Ba2S3 (I4_1md), under uniaxial strain of +4.5% in the [001] direction / DFT-PBEsol / average volume per atom 27.8 Å^3/atom
CaCdZn10 (P6/mmm), uniaxial ε_[11-20] = +3.6%, ε⊥ = 0 / MACE-MPA-0 (machine-learned potential) / energy relative to the unstrained structure 4.495 meV atom⁻¹ / uniaxial tensile stress (negative in compression) 2.134 GPa
ThTi2O6 (C2/c), under uniaxial strain of -1% in the [010] direction / r2SCAN+rVV10 / reciprocal of the direction-averaged inverse hole effective mass 2.402 m_e
HfTi2VO8 (Pmmm), -3% uniaxial strain along [001] / DFT-PBEsol / lattice parameter a 3.049 Å / b-axis length 6.506 Å / cell parameter along the c axis 6.348 Å / density ρ 5.977 g/cm^3 / mean nearest-neighbour distance 1.935 Å / minimum distance from O to its nearest neighbors 1.912 Å
AlB2-type YB2, +2% biaxial strain parallel to (0001) / DFT (LDA) / DOS within ~0.2 eV of EF 0.316 states/eV per atom / mean Fermi velocity ⟨vF⟩ 5.991 10⁵ m/s / energy relative to the unstrained structure 10.48 meV atom⁻¹ / average in-plane stress (tensile positive) 7.658 GPa
Cu2GaAlSe4 (I-4), under uniaxial strain of -1.5% in the [001] direction / rSCAN / reciprocal of the direction-averaged inverse hole effective mass 0.306 m_e
PdAgSn2Al2 (P-6m2) / DFT (r2SCAN) / DOS within ~0.2 eV of EF 0.312 states/eV per atom
WMoSTe3 (P3m1) / rev-vdW-DF2 / lattice parameter a 3.441 Å / cell parameter along the c axis 13.62 Å / density ρ 8.262 g/cm^3 / mean nearest-neighbour distance 2.636 Å / minimum distance from Mo to its nearest neighbors 2.459 Å / d_max from Mo to its first coordination shell 2.734 Å
Rh5B4 (P6_3/mmc), under 15 GPa pressure / DFT (r2SCAN) / relative volume change -4.855 %
Ge6TeS2Se3 (Cm) / DFT-PBE / heat of formation -0.17 eV per atom
alpha-WSi2, under uniaxial strain of -3.6% in the [001] direction / DFT-PBE / lowest Γ-point phonon frequency excluding acoustic modes (imaginary reported as negative) 254.4 cm-1
TiSSe, two-dimensional crystal, +1.2% in-plane uniaxial strain perpendicular to the shortest lattice vector / DFT-PBEsol / E_vac − EF 5.51 eV
Na3LiNb4O12 (C2), +1.5% biaxial strain parallel to (001) / DFT-PBEsol / computed bandgap energy 3.65 eV
Rb2Fe3ZrF12 (C2/m) / DFT (r2SCAN) / net magnetic moment μ 0.22 μB per atom
HfTa2C3 (P-3m1) / LDA (VWN) / DOS within ~0.2 eV of EF 0.284 states/eV per atom
berlinite (AlPO4) / DFT-PBEsol / average volume per atom 13.2 Å^3/atom; vs observed: volume = 12.89 Å³/atom (diffraction)
TiSnS4 (P3m1), +2% biaxial strain parallel to (0001) / GW (G0W0 from PBE) / computed bandgap energy 1.28 eV
Al3P2As (Imm2), -2.25% uniaxial strain along [001] / HSE06@PBE / computed bandgap energy 2.01 eV
WMoO4 (P-6m2), -1% biaxial strain parallel to (0001) / DFT-PBEsol / reciprocal of the direction-averaged inverse hole effective mass 0.495 m_e
Ge2STe (Cm) / GW (G0W0 from PBE) / computed bandgap energy 0.77 eV
PtCuAl (P3m1), under 9 GPa pressure / AM05 / DOS within ~0.2 eV of EF 0.453 states/eV per atom / mean Fermi velocity ⟨vF⟩ 6.917 10⁵ m/s
Hf2ZrS4Se2, two-dimensional crystal, uniaxial Δa/a0 = +1.6%, with a the shortest lattice vector / HSE06@PBE / electron affinity χ 4.63 eV
PdCoB2 (Pmn2_1) / PET-OMat-S (machine-learned potential) / heat of formation -0.15 eV per atom
Na5Cl4Br (R-3m) / PET-OMat-S (machine-learned potential) / heat of formation -1.90 eV per atom